Simulation summary

| Crystal | Space group | System | Method | Remark | Result | observed |
|---|---|---|---|---|---|---|
| CuMnF4 | P-1 | - | r2SCAN+U | - | volume 12 Å³ per atom | - |
| Y3PS3 | R3c | - | r²SCAN | - | energy of formation -2.2 eV per atom | - |
| Na6Ba10W5O28 | I-4 | - | HSE06 | - | energy of formation -2.5 eV per atom | - |
| Tl2GaAlSe4 | P-4m2 | - | r2SCAN+rVV10 | - | volume 26 Å³ per atom | - |
| BaTiWO6 | P321 | - | r²SCAN | - | volume 15 Å³ per atom | - |
| CsSbTeO6 | Imma | - | r²SCAN | - | bulk modulus 131 GPa | - |
| NeCs2SiF6 | Fm-3m | - | r2SCAN0 | - | volume 18 Å³ per atom | - |
| AgO | P21/c | - | r2SCANh | - | volume 14 Å³ per atom | volume = 13.33 Å³/atom (diffraction) |
| EuPtAl2 | Cmcm | - | r²SCAN | - | shear modulus 40 GPa; Young's modulus 100 GPa | - |
| HgCr2O4 | Fd-3m | - | r²SCAN | - | shear modulus 51 GPa; Young's modulus 140 GPa | - |
| GdBiTe | P4/nmm | - | r²SCAN | - | volume 30 Å³ per atom | - |
| Cs2Au3TlAs2 | R-3m | - | r2SCAN+rVV10 | - | energy of formation -0.3 eV per atom | - |
| ordered LiBr0.75Cl0.25 | I-42m | - | r2SCANh | - | calculated least direct gap 6.42 eV; density 2.64 g/cm³; energy above competing phases 6 meV/atom | - |
| Ag3SeCl | R3 | - | r2SCAN+rVV10 | - | volume 22 Å³ per atom | - |
| K2PtS2 | Immm | - | HSEsol | - | energy of formation -1.1 eV per atom | - |
| NiBe3Al2 | Cmcm | - | PBEsol | - | net moment 0.0 μB per atom | - |
| CsK2As7 | R3 | - | r²SCAN | - | volume 37 Å³ per atom | - |
| CdGeO3 | C2/c | - | r²SCAN | - | density 5.94 g/cm³; energy above competing phases 3 meV/atom; cohesive energy 4.33 eV/atom | density = 5.7 g/cm³ (diopside type, direct density measurement) |
| AsF3 | Pna2_1 | - | r2SCAN+D4 | - | lattice energy 57.7 kJ/mol | - |
| AgBrF5 | P4/m | - | r2SCAN+rVV10 | - | largest atomic moment 0.36 μB; magnetisation 0.00 T; lead of parallel spins over the best other order -27 meV per magnetic atom | - |
| CuCdO2 | I4/mcm | - | r²SCAN | - | density 7.29 g/cm³; cohesive energy 3.59 eV/atom | - |
| TiNiSi-type MnCoSi | - | - | r2SCAN+rVV10 | - | energy of formation -0.5 eV per atom | - |
| LaGd2O3Cl3 | Pmmn | - | PBE | - | largest atomic moment 6.79 μB; magnetisation 0.00 T; lead of parallel spins over the best other order -4 meV per magnetic atom | - |
| Ti4NiP | P4/mcc | - | r²SCAN | - | density 5.31 g/cm³; energy above competing phases 106 meV/atom; cohesive energy 5.11 eV/atom; states at Fermi level 0.93 per eV per atom | - |
| Zn2MnCr3O8 | P2/c | - | r2SCANh | - | largest atomic moment 3.29 μB; magnetisation 0.00 T; lead of parallel spins over the best other order -33 meV per magnetic atom | - |
| PdRuF6 | R-3 | element: Ru | PBEsol+U+V (U and V by linear response) | - | largest moment of an atom by PBEsol+U+V 1.41 μB | - |
| CdMn3S4 | Pmn2_1 | - | r2SCAN, by a search for non-collinear orders | - | net moment with spins free to turn 0.00 μB per formula unit | - |
| AcNi2Al5 | Immm | - | r²SCAN | - | net moment 0.0 μB per atom | - |
| Mn7Cl12 | R-3m | - | r2SCAN+U+rVV10 | the magnetic order is undecided | magnetisation 0.68 T | - |
| W2ReB2C | Cmmm | - | BEEF-vdW | - | energy of formation 0.0 eV per atom | - |
| AuBrF | C2/m | - | rev-vdW-DF2 | - | net moment 0.0 μB per atom | - |
| RhIrSi2 | P2_1/m | without spin polarization | r²SCAN | - | shear modulus 100 GPa; Young's modulus 261 GPa | - |